DFT results

SevenNet-l3i5 (machine-learned potential) gives L12 FePd3 (+3% biaxial strain in the (110) plane) (remark: without LO-TO splitting) a highest optical phonon frequency at Γ of 232 cm-1.

r²SCAN predicts that KZnSH [R-3m] (remark: without LO-TO splitting) has a highest optical phonon frequency at Γ of 1686 cm-1.

r2SCAN+D3(BJ) predicts that V2TiS5Te [P3m1] (remark: without LO-TO splitting) has a highest optical phonon frequency at Γ of 416 cm-1.

r²SCAN gives CaPbF6 [R-3] (remark: without LO-TO splitting) a highest optical phonon frequency at Γ of 525 cm-1.

r²SCAN gives Sc2RuIn [P4/mmm] (at 1.5 GPa) (remark: without LO-TO splitting) a highest optical phonon frequency at Γ of 303 cm-1.

HSE06 predicts that Re2CoSn3 [Cmmm] (remark: doubtful: the cells may be in different spin or electronic states, so their differences needn't come from the stated change; without LO-TO splitting) has a highest optical phonon frequency at Γ of 226 cm-1.

GGA-PBEsol gives zinc-blende GaN [F-43m] (at 3 GPa) (remark: without LO-TO splitting) a highest optical phonon frequency at Γ of 546 cm-1. As measured, GaN (F-43m) at ambient pressure has a highest zone-centre phonon of 552 cm⁻¹.

GGA-PBEsol predicts that Ti2Pt2NiCuAl2 [P-4m2] (at 5 GPa) (remark: without LO-TO splitting) has a highest optical phonon frequency at Γ of 349 cm-1.

PET-OMat-S (machine-learned potential) predicts that Sc2ZnAl3 [R-3m] (+1.5% biaxial strain in the (0001) plane) (remark: without LO-TO splitting) has a highest optical phonon frequency at Γ of 411 cm-1.

GGA-PBEsol gives CsRbCdBe2O4 [Cm] (remark: without LO-TO splitting) a highest optical phonon frequency at Γ of 841 cm-1.

CHGNet 0.3.0 (machine-learned potential) gives A15 V3Pt [Pm-3n] (+2.4% biaxial strain in the (001) plane) (remark: without LO-TO splitting) a highest optical phonon frequency at Γ of 181 cm-1.

MACE-MPA-0 (machine-learned potential) predicts that YCuIn [P63/mmc] (remark: without LO-TO splitting) has a highest optical phonon frequency at Γ of 161 cm-1.

GGA-PBEsol gives K2LiInBr2Cl4 [P1] (remark: without LO-TO splitting) a highest optical phonon frequency at Γ of 263 cm-1.

GGA-PBEsol gives Ca3PbF8 [Pm-3m] (+0.8% biaxial strain in the (001) plane) (remark: without LO-TO splitting) a highest optical phonon frequency at Γ of 385 cm-1.

rev-vdW-DF2 gives 2H beta-gallium monoselenide (at 2 GPa) (remark: without LO-TO splitting) a highest optical phonon frequency at Γ of 309 cm-1. Experimentally, GaSe (hexagonal layered (beta), P63/mmc) at ambient pressure has a highest zone-centre phonon of 306.4 cm⁻¹ (single crystal, Raman scattering).

SevenNet-0 (machine-learned potential) predicts that Ta2Mo3 [I4/mmm] (on the lattice of W2Mo3) (remark: without LO-TO splitting) has a highest optical phonon frequency at Γ of 195 cm-1.

r²SCAN gives Al2O3 [R3m] (+1.5% biaxial strain in the (0001) plane) (remark: without LO-TO splitting) a highest optical phonon frequency at Γ of 815 cm-1. Experiment gives unstrained Al2O3 (corundum, R-3c) a highest zone-centre phonon of 751 cm⁻¹ (ceramic, Raman backscattering).

r²SCAN gives dimolybdenum nitride (Mo2N) [R-3m] (at 2 GPa) (remark: without LO-TO splitting) a highest optical phonon frequency at Γ of 632 cm-1.

GGA-PBEsol gives Fr2Ag3I2Br3 [C2/m] (remark: without LO-TO splitting) a highest optical phonon frequency at Γ of 153 cm-1.

PET-OMAD-S (machine-learned potential) gives Cd3Sn3S2Se4 [P-3m1] (remark: without LO-TO splitting) a highest optical phonon frequency at Γ of 222 cm-1.

GGA-PBEsol gives SrAgO2 [C2/m] (+1.2% uniaxial strain along [001]) (remark: without LO-TO splitting) a highest optical phonon frequency at Γ of 521 cm-1.

SevenNet-l3i5 (machine-learned potential) gives Cu2HgSiSeS2Te [Cm] (-1.5% uniaxial strain along [100], other dimensions held) (remark: without LO-TO splitting) a highest optical phonon frequency at Γ of 450 cm-1.

HSE06 gives MgGaPd2 [Fm-3m] (remark: without LO-TO splitting) a highest optical phonon frequency at Γ of 277 cm-1.

GGA-PBEsol predicts that RbK2InCl4 [P2/m] (-0.75% biaxial strain in the (001) plane) (remark: without LO-TO splitting) has a highest optical phonon frequency at Γ of 149 cm-1.